Computed values

Within SevenNet-0 (machine-learned potential), tetragonal HfZrCN (P4/mmm) is found to have an incompressibility of 252 GPa.

Within PBEsol, NaCl-type barium telluride ([110] axis strained uniaxially by -0.75%) is found to have a density of 5.259 g/cm³, an average nearest-neighbor distance of 3.469 Å, a shortest center-to-vertex distance in the Ba coordination polyhedron of 3.469 Å, a longest Ba–neighbour distance in the first coordination sphere of 3.476 Å and a mean lateral strain ε_lat of 0.239 %. Experimentally, unstrained BaTe (Fm-3m) has a density of 5.13 g/cm³ (298 K).

Within PBE, rhombohedral barium carbonate (BaCO₃) (R3m) is found to have a hole effective mass (harmonic mean over directions) of 2.507 m₀.

Within LDA, cubic Ba₃CdF₈ (Pm3̄m) (remark: doubtful) is found to have a hole effective mass (harmonic mean over directions) of 2.818 m₀.

rhombohedral AlAg (R3̄m) (same cell size and shape as AlCu) was studied in PBEsol, where its D(E) averaged from about 0.2 eV below to about 0.2 eV above E_F equals 0.304 states/eV per atom, its Fermi-surface average of v_F equals 8.523 10⁵ m/s, its Drude ħω_p (rms average over x, y and z) equals 7.674 eV, its basal-plane Drude plasma energy ħω_p equals 7.964 eV, its c-axis unscreened plasma energy equals 7.057 eV and its direction-averaged ρλ equals 8.626 10⁻¹⁶ Ω m².

hexagonal LaCu₂ (P6/mmm) was studied in PW91, where its D(E) averaged from about 0.2 eV below to about 0.2 eV above E_F equals 0.624 states/eV per atom and its Fermi-surface average of v_F equals 5.340 10⁵ m/s.

tetragonal LaIrSi₃ (I4mm) was studied in PET-OMAD-S (machine-learned potential), where its mean atomic volume equals 17.7 Å³/atom. As measured, it has a volume of 18.04 Å³/atom (diffraction).

B3 beryllium selenide (under 8 GPa) was studied in HSE06+D3(BJ), where its computed direct band gap equals 5.979 eV. When BeSe (zincblende, F-43m) at ambient pressure is measured, the smallest direct gap is 5.5 eV (direct gap at zone centre).

tetragonal ScGaAl₂N₄ (P4mm) was studied in SevenNet-l3i5+D3(BJ) (machine-learned potential) (remark: without LO-TO splitting), where its maximum zone-center phonon frequency (no LO-TO splitting) equals 784 cm-1.

ZnGeN2 (R-3m) was studied in MACE-MPA-0 (machine-learned potential), where its formation energy from the elements equals 0.20 eV/atom.

Within PBEsol, hexagonal lanthanum scandate (LaScO₃) (P6̄m2) is found to have a lowest zone-center optical phonon frequency (negative if imaginary) of 110.1 cm-1, a mean clamped-ion dielectric constant of 4.006, an average lattice thermal conductivity at 300 K of 9.947 W/m·K, an in-plane (⊥ c) lattice thermal conductivity at 300 K of 8.935 W/m·K, a phonon thermal conductivity along the c-axis at 300 K of 11.97 W/m·K and an average κ_L at 300 K (isotopically pure) of 9.950 W/m·K.

Within PET-OMAD-S (machine-learned potential), trigonal SrMg₂As₂ (P3̄m1) is found to have an incompressibility of 48 GPa.

Within HSE06@PBE, B3 zinc oxide (+1.5% (001) biaxial strain) is found to have a computed E_gap of 2.38 eV. Measurements on unstrained ZnO (zinc blende, F-43m) find a band gap of 3.27 eV.

Within r2SCAN, tetragonal TiAgAl₂ (I4̄m2) (remark: without LO-TO splitting) is found to have a maximum zone-center phonon frequency (no LO-TO splitting) of 327 cm-1.

tetragonal MgHgS₂ (P4̄m2) ([001] axis strained uniaxially by -3%) was studied in MS2, where its hole effective mass (harmonic mean over directions) equals 0.423 m₀, its ΔE vs. the undeformed cell equals 1.660 meV atom⁻¹ and its σ (uniaxial, tension positive) equals -0.657 GPa.

aluminum arsenide (AlAs) ((110) plane strained biaxially by +1.5%, remaining dimensions unchanged) was studied in CHGNet 0.3.0 (machine-learned potential), where its ΔE vs. the undeformed cell equals 4.333 meV atom⁻¹ and its half-trace of the in-plane stress tensor (compression negative) equals 1.918 GPa.

Within PBE, tetragonal ScInN₂ (P4̄m2) is found to have an electron effective mass m* of 0.26 m₀.

tetragonal KLiTe (P4/nmm) was studied in LDA, where its lowest zone-center optical phonon frequency (negative if imaginary) equals 70.01 cm-1.

Within PBE, wurtzite SiGe (+3.6% (0001) biaxial strain) is found to have a mean atomic volume of 23.5 Å³/atom.

Within BLYP, pyrite-type MgSe₂ is found to have an electron effective mass m* of 0.69 m₀.

L12 ScPd₃ was studied in PBE, where its D(E) averaged from about 0.2 eV below to about 0.2 eV above E_F equals 0.647 states/eV per atom and its Fermi-surface average of v_F equals 3.666 10⁵ m/s.

Within PBEsol, cubic Na₃LiO₂ (Pn3̄m) is found to have a max. Γ phonon freq. (computed cell) of 400.4 cm-1.

Within PBE, cubic K₃LiI₄ (Pm3̄m) is found to have an electron effective mass m* of 0.39 m₀.

rhombohedral Ta₂W₃ (R3̄m) was studied in PBE, where its computed E_gap equals 0.00 eV.

hexagonal Sc₂Ge (P6₃/mmc) was studied in PBEsol, where its formation energy from the elements equals -0.68 eV/atom.

tetragonal TaMo (P4/nmm) (same cell size and shape as WMo) was studied in PBE, where its D(E) averaged from about 0.2 eV below to about 0.2 eV above E_F equals 0.566 states/eV per atom and its Fermi-surface average of v_F equals 7.596 10⁵ m/s.

SrAg (P4/mmm) was studied in PBE, where its mean atomic volume equals 30.5 Å³/atom. Measurements on SrAg (Pnma) find a volume of 31.64 Å³/atom (diffraction).

trigonal Ga₂BP₃ (P3m1) was studied in GW (G0W0@PBE), where its computed direct band gap equals 1.571 eV.

Within r2SCAN, Mo3Ag (Pm-3n) is found to have a mean atomic volume of 15.8 Å³/atom.

Within PBEsol, tetragonal BaNi₂As₂ (I4/mmm) is found to have a lowest zone-center optical phonon frequency (negative if imaginary) of 34.71 cm-1.

Within PBEsol, BeZnSeTe (P3m1) (-1.5% biaxial strain in the (0001) plane, other dimensions held) is found to have an average nearest-neighbor distance of 2.309 Å, a shortest center-to-vertex distance in the Be coordination polyhedron of 2.208 Å and a longest Be–neighbour distance in the first coordination sphere of 2.403 Å.

Within PET-MAD-S 1.6 (machine-learned potential), tetragonal InAl₂BN₄ (P4̄2m) ([001] axis strained uniaxially by +2%) is found to have a ΔE vs. the undeformed cell of 2.892 meV atom⁻¹ and a σ (uniaxial, tension positive) of 4.647 GPa.